Calculated properties

ScSI (Pmmn); optB86b-vdW; formation energy from the elements -1.71 eV atom⁻¹
orthorhombic PtSi (Pnma); revPBE; formation energy from the elements -0.65 eV atom⁻¹ [measured: formation enthalpy -120 kJ/mol, or -0.62 eV/atom (298.15 K)]
cubic barium titanate; r2SCAN; formation energy from the elements -3.40 eV atom⁻¹ [measured: BaTiO3 (P4mm): formation enthalpy -1660 kJ/mol (298 K, Barin's thermochemical tables)]
Cu2Sb (P4/nmm); r2SCAN; formation energy from the elements 0.03 eV atom⁻¹ [measured: formation enthalpy -2.75 kcal/mol]
L21-Ni2TiAl; PET-OMat (a learned potential that was trained on PBE), at its own relaxed structure and not DFT's; formation energy from the elements -0.63 eV atom⁻¹
lead tetraborate (Pmn2_1); r²SCAN+rVV10; formation energy from the elements -2.48 eV atom⁻¹ [measured: formation enthalpy -2.47 eV/atom (polycrystal, 298 K, solution calorimetry)]
rhombohedral lanthanum aluminate; optB86b-vdW; formation energy from the elements -3.55 eV atom⁻¹ [measured: formation enthalpy -3588 kJ/mol for La2Al2O6 (298 K)]
Rh-Ga compound RhGa3 (P4_2/mnm); revPBE; formation energy from the elements -0.42 eV atom⁻¹ [measured: formation enthalpy -179.6 kJ/mol (powder, high-temperature direct synthesis calorimetry)]
sodium metasilicate (Cmc2_1), with r2SCAN cell and atomic positions; RPA; formation energy from the elements -2.62 eV atom⁻¹ [measured: formation enthalpy -1528 kJ/mol (crystalline state)]
barium silver germanide (Ba4Ag3Ge20) (Pm-3n); vdW-DF2; formation energy from the elements -0.25 eV atom⁻¹
cubic silicon hexaboride; revTPSS; formation energy from the elements 0.45 eV atom⁻¹ [measured: SiB6 (phase not stated): formation enthalpy -117 kJ/mol]
Ag2GeS3 (Cmc21); vdW-DF2; formation energy from the elements -0.28 eV atom⁻¹ [measured: formation enthalpy -198 kJ/mol, or -0.342 eV/atom (298 K, EMF)]